{"compound": "C₂HfZr", "space_group": "R-3m", "method": "DFT (PBEsol)", "average volume per atom [Å³ per atom]": 12.5}
{"compound": "Ga2NAs", "space_group": "P-4m2", "method": "PET-OMAD-S (machine-learned potential)", "C44 [GPa]": 64.77, "νH": 0.253, "theoretical Vickers hardness (Hv, empirical model) [GPa]": 9.264, "polycrystalline P-wave velocity [km s⁻¹]": 5.668, "aggregate shear-wave velocity VS [km s⁻¹]": 3.259, "ΘD (elastic) [K]": 424.0}
{"compound": "L21 AlNbRu₂", "method": "DFT (PBEsol)", "a [Å]": 6.123, "crystal density [g cm⁻³]": 9.316, "average nearest-neighbor distance ⟨dNN⟩ [Å]": 2.651, "experiment": "a = 6.15 Å (295 K, powder X-ray diffraction)"}
{"compound": "Al₂CuRh", "space_group": "P3m1", "method": "r2SCAN meta-GGA", "remark": "without LO-TO splitting", "ω_max(Γ) [cm^-1]": 377}
{"compound": "AuGaO₂", "space_group": "R-3m", "method": "DFT (PBEsol)", "remark": "without LO-TO splitting", "ω_max(Γ) [cm^-1]": 660}
{"compound": "SSeZn₂", "space_group": "P-4m2", "system": "+4.5% biaxial strain parallel to (001)", "method": "GW (G0W0 from PBE)", "theoretical bandgap energy [eV]": 2.35}
{"compound": "α-Ti", "space_group": "P6₃/mmc", "system": "-0.8% biaxial strain parallel to (0001)", "method": "DFT (PBEsol)", "DOS within ~0.2 eV of EF [states/eV per atom]": 1.058, "average electron speed at the Fermi level [10⁵ m/s]": 2.595, "isotropically averaged Drude plasma energy [eV]": 3.916, "ab-plane unscreened plasma frequency [eV]": 3.845, "c-axis unscreened plasma energy [eV]": 4.054, "direction-averaged ρλ [10⁻¹⁶ Ω m²]": 11.43, "experiment": "unstrained Ti (P63/mmc): plasma energy = 2.52 eV (Drude fit by eye to infrared optical constants)"}
{"compound": "zinc-blende HgTe", "method": "SCAN", "E_f [eV per atom]": -0.19, "experiment": "formation enthalpy = -32.2 kJ/mol (cubic, 298 K)"}
{"compound": "HfN₂Zr", "space_group": "P-6m2", "method": "r2SCAN meta-GGA", "DOS within ~0.2 eV of EF [states/eV per atom]": 0.256}
{"compound": "YZr3B8", "space_group": "P6/mmm", "method": "PET-OMAD-S (machine-learned potential)", "ΘD (elastic) [K]": 854.2}
{"compound": "rock-salt CaSe", "system": "under 4 GPa", "method": "PBE+D3(BJ)", "remark": "without LO-TO splitting", "ω_max(Γ) [cm^-1]": 212, "experiment": "CaSe (Fm-3m) at ambient pressure: highest zone-centre phonon = 168 cm⁻¹ (single crystal, infrared reflection)"}
{"compound": "ZrWN", "space_group": "P3m1", "method": "r2SCAN meta-GGA", "bulk modulus B [GPa]": 245}
{"compound": "OTe₃Zn₄", "space_group": "P-43m", "method": "revTPSS", "remark": "doubtful", "DOS within ~0.4 eV of EF [states/eV per atom]": 0.139}
{"compound": "AlCuRh₂", "space_group": "Pmm2", "method": "r2SCAN meta-GGA", "average volume per atom [Å³ per atom]": 13.2}
{"compound": "B2 YZn", "space_group": "Pm-3m", "system": "uniaxially strained by +3% along [001], zero transverse strain", "method": "DFT (PBEsol)", "ρλ figure of merit for basal-plane transport [10⁻¹⁶ Ω m²]": 12.18, "ρ0λ along c [10⁻¹⁶ Ω m²]": 9.667, "energy relative to the unstrained structure [meV atom⁻¹]": 5.251, "tension-positive uniaxial stress [GPa]": 2.584}
{"compound": "Al₂NiRu", "space_group": "Fm-3m", "method": "DFT (PBEsol)", "DOS within ~0.2 eV of EF [states/eV per atom]": 0.403, "average electron speed at the Fermi level [10⁵ m/s]": 4.492, "GH [GPa]": 92.58, "modulus of elasticity (Hill average) [GPa]": 239.9, "C11 [GPa]": 275.8, "C12 [GPa]": 155.9}
{"compound": "tetragonal Pt₂Si", "method": "r2SCAN meta-GGA", "E_f [eV per atom]": -0.77, "experiment": "formation enthalpy = -0.64 eV/atom (298.15 K, calorimetry)"}
{"compound": "CdPb₂S₃", "space_group": "P-3m1", "method": "DFT-LDA", "remark": "without LO-TO splitting", "ω_max(Γ) [cm^-1]": 252}
{"compound": "CdSr", "space_group": "Pm-3m", "method": "DFT-LDA", "DOS within ~0.2 eV of EF [states/eV per atom]": 0.697, "average electron speed at the Fermi level [10⁵ m/s]": 5.654}
{"compound": "cubic Na₂S", "method": "GW (G0W0 from PBE)", "theoretical bandgap energy [eV]": 4.23}
{"compound": "Pb", "space_group": "Fm-3m", "method": "DFT (PBE)", "remark": "doubtful", "DOS within ~0.4 eV of EF [states/eV per atom]": 0.506}
{"compound": "cotunnite-type BaBr₂", "method": "SCAN", "theoretical lowest direct band-gap energy E_dir [eV]": 4.745}
{"compound": "AlCTa₃", "space_group": "Pm-3m", "method": "rev-vdW-DF2", "E_f [eV per atom]": -0.12}
{"compound": "B2 TiRu", "space_group": "Pm-3m", "system": "+3% biaxial strain in the (110) plane, other dimensions held", "method": "PET-OMat-S (machine-learned potential)", "energy relative to the unstrained structure [meV atom⁻¹]": 36.45, "mean in-plane normal stress in the tension-positive convention [GPa]": 12.44}
{"compound": "CaCd2P2", "space_group": "P-3m1", "method": "r2SCAN meta-GGA", "reciprocal of the direction-averaged inverse hole effective mass [m_e]": 0.217}
{"compound": "AsNbSi", "space_group": "P4/nmm", "system": "+1% biaxial strain parallel to (001)", "method": "DFT (PBEsol)", "remark": "doubtful", "bulk resistivity at room temperature [μΩ cm]": 42.1, "experiment": "unstrained AsNbSi (P4/nmm): resistivity = 410 μΩ cm (300 K)"}
{"compound": "Al₃AsSb₂", "space_group": "P3m1", "method": "DFT (PBEsol)", "reciprocal of the direction-averaged inverse hole effective mass [m_e]": 0.182, "GH [GPa]": 31.17, "modulus of elasticity (Hill average) [GPa]": 79.33, "C11 [GPa]": 104.3, "C12 [GPa]": 36.54}
{"compound": "C16 Zr2Ni", "space_group": "I4/mcm", "system": "on the lattice of Zr2Si", "method": "r2SCAN meta-GGA", "DOS within ~0.2 eV of EF [states/eV per atom]": 1.024, "isotropically averaged Drude plasma energy [eV]": 2.696, "ab-plane unscreened plasma frequency [eV]": 2.804, "c-axis unscreened plasma energy [eV]": 2.465, "direction-averaged ρλ [10⁻¹⁶ Ω m²]": 17.38, "ρλ figure of merit for basal-plane transport [10⁻¹⁶ Ω m²]": 16.99}
{"compound": "AuCaSb", "space_group": "P6₃/mmc", "method": "PET-OMAD-S (machine-learned potential)", "average volume per atom [Å³ per atom]": 24.7, "experiment": "volume = 23.85 Å³/atom (diffraction)"}
{"compound": "A7 Sb", "system": "+1% biaxial strain parallel to (0001)", "method": "DFT (PBE)", "lowest optical phonon frequency at Γ (imaginary shown as negative) [cm^-1]": 98.60}
{"compound": "monoclinic HfO2", "space_group": "P21/c", "method": "DFT (PBEsol)", "a [Å]": 5.078, "lattice parameter b [Å]": 5.157, "unit cell dimension c [Å]": 5.246, "crystal density [g cm⁻³]": 10.32, "average nearest-neighbor distance ⟨dNN⟩ [Å]": 2.065, "cell angle beta (conventional cell) [°]": 99.65, "experiment": "a = 5.116, b = 5.172, c = 5.295 Å (on the paper's own axes), density = 10.108 g/cm³ (monoclinic, baddeleyite type, 298 K, X-ray density)"}
{"compound": "Sc2InYN4", "space_group": "R-3m", "method": "DFT (PBE)", "reciprocal of the direction-averaged inverse hole effective mass [m_e]": 0.427}